Calculated properties

Cr2OSeI2 (space group Pmm2) (with the lattice vectors of Cr2OSI2) was studied in r²SCAN+rVV10, where its largest on-site spin moment equals 3.171 Bohr magnetons.
PdPtSbSn (space group P3m1) (on the lattice of PdPtSbBi) was studied in PBE, where its mean density of states in a window of roughly ±0.2 eV centred on E_F equals 0.495 states/eV per atom and its mean Fermi velocity ⟨v_F⟩ equals 6.839 10⁵ m/s.
In3GaTeSe3 (space group P3m1) was studied in PET-OMat-S+D3(BJ) (machine-learned potential), where its C44 equals 8.80 GPa and its polycrystalline Poisson's ratio ν (Hill average) equals 0.283.
Within r²SCAN+D3(BJ), GaBP2 (space group R3m) is found to have an average electron effective mass of 0.31 m_0.
Within LAK, Mo is found to have a volume per atom of 16.3 Å3/atom. When it is measured, the volume is 15.57 Å³/atom (diffraction).
Within revPBE, a sheet of MoSe2 (+3% in-plane biaxial strain) is found to have an electron affinity (EA) of 4.25 eV.
GaN was studied in HSE06@PBE, where its calculated band gap equals 3.20 eV. Experimentally, it has a band gap of 3.4 eV (wurtzite, at Γ).
Ba3CaMg2B3O9F3 (space group R3) was studied in PBE, where its calculated band gap equals 4.01 eV.
TiTaAl6 (space group C2/m) (+2% (001) biaxial strain) was studied in PBE, where its mean density of states in a window of roughly ±0.2 eV centred on E_F equals 0.296 states/eV per atom.
Within PBEsol, Sn3N4 (space group I-43d) is found to have a ρ of 6.684 g/cm^3, a mean distance to the closest neighbouring atom of 2.058 Å, a cell parameter a of 7.426 Å and a shortest interatomic distance involving Sn of 2.058 Å. Measurements on Sn3N4 (γ, spinel, Fd-3m) find a density of 7.42 g/cm³.
Within PBE+D3(BJ), MoCrS4 (space group P-6m2) (remark: doubtful: the gap is so narrow that the bands may be inverted) is found to have a hole effective mass m_h* harmonically averaged over directions of 1.095 m_0.
HfZrTa2O8 (space group Pm) was studied in SevenNet-0 (machine-learned potential), where its Voigt–Reuss–Hill shear modulus equals 53.55 GPa, its isotropic Young's modulus in the Voigt–Reuss–Hill (VRH) scheme equals 139.5 GPa, its polycrystalline Poisson's ratio ν (Hill average) equals 0.302, its polycrystalline longitudinal elastic wave velocity v_l equals 4.565 km s⁻¹, its polycrystalline transverse sound velocity equals 2.431 km s⁻¹ and its elastic Debye temperature θ_D equals 357.2 K.
ZrCuPb2 (space group P4/nmm) (+1.2% (001) biaxial strain) was studied in MACE-MPA-0 (machine-learned potential), where its volume per atom equals 22.1 Å3/atom.
Within PW91, CoMo (space group Pm-3m) is found to have a magnetization M of 1.00 Bohr magnetons per atom.
L10 TiGa was studied in PBEsol, where its mean density of states in a window of roughly ±0.2 eV centred on E_F equals 0.685 states/eV per atom and its mean Fermi velocity ⟨v_F⟩ equals 4.261 10⁵ m/s.
Sc2Se2Te (space group R3m) (-1.5% (0001) biaxial strain) was studied in LDA, where its lowest optical-branch frequency at the BZ center (negative for an imaginary mode) equals 66.22 cm^-1.